Simulation summary

crystal  symmetry  system  experiment  functional  result
Be₂ZnSe₃(010) surface  Cc  11.3 Å film  -  HSE06  theoretical smallest direct gap 3.826 eV
CdSnP₂ chalcopyrite  -  Te dopant on a P site (Te_P), 1 in 16  CdSnP2 (chalcopyrite, I-42d): band gap 1.16 eV (300 K, direct, undoped)  HSE06  theoretical widest gap near the Fermi level 0.967 eV; theoretical gap between filled and empty levels 0.000 eV
Sr2PbSnO6  P21/c  Sb substituting for Pb, 1 in 4  -  PBEsol  substitution energy -2.03 eV
C₃NH₅Br  P1̄  free-standing 2D crystal, 1 layer  -  HSE06+D3  electron affinity 2.63 eV
Sc₇Co₂S₂(010) surface  Imm2  13.5 Å film  -  HSE12s  density of states within about 0.2 eV of the Fermi level 0.605 states/eV per atom
Co₈Pd  I4/mmm  neutral Co monovacancy (V_Co) (next to 11 Co and 1 Pd), 27-atom cell, Pd-rich  -  r²SCAN  defect formation energy 1.68 eV
CsGeTaS₅(010) surface  P1̄  13.2 Å film  bulk CsGeTaS5 (triclinic): band gap 1.99 eV  HSE12  theoretical band gap 2.40 eV
AcHO₂(100) surface  P2₁/m  8.7 Å film  -  r2SCAN+D3(BJ)-ATM  electron affinity 1.17 eV
SrY₂O₄  Cmcm  Na dopant on a Sr site (Na_Sr), 25% Na  -  r²SCAN  lattice constant a 3.363 Å; lattice constant b 11.19 Å; lattice constant c 11.01 Å; mean distance from the doped site to its 6 nearest neighbours 2.642 Å; change in volume per atom -0.493 %
YbPb(101) surface  P4/mmm  8.3 Å film  -  r²SCAN  distance between the film's outermost nuclei 5.761 Å
Ca₂Ta₂O₇  C2/m  -  Ca2Ta2O7 (Fd-3m): volume 12.67 Å³/atom (diffraction)  HSE06  volume 16.1 Å³ per atom
cubic double perovskite Sr₂AlNbO₆  -  Mo dopant on an Al site (Mo_Al), 1 in 4  -  r²SCAN  substitution energy 4.26 eV
CoNi₃Cu₂(110) surface  P4mm  3.5 Å film  -  r²SCAN  work function 4.82 eV
Y4SeS2  R-3m  P substituting for S, 1 in 8  -  r²SCAN  lattice constant a 3.915 Å; lattice constant c 38.52 Å; mean distance from the doped site to its 6 nearest neighbours 2.734 Å; change in volume per atom 0.557 %
Sr₄GaSi₃  Pmm2  Ge dopant on a Si site (Ge_Si) (site 1 of 3), 1 in 12  -  r²SCAN  substitution energy -0.34 eV
ordered In₀.₃₇₅Ga₀.₆₂₅P₀.₈₇₅As₀.₁₂₅  Pmm2  neutral In monovacancy (V_In) (site 1 of 3), 32-atom cell, from the pure elements  -  r²SCAN  defect formation energy 4.47 eV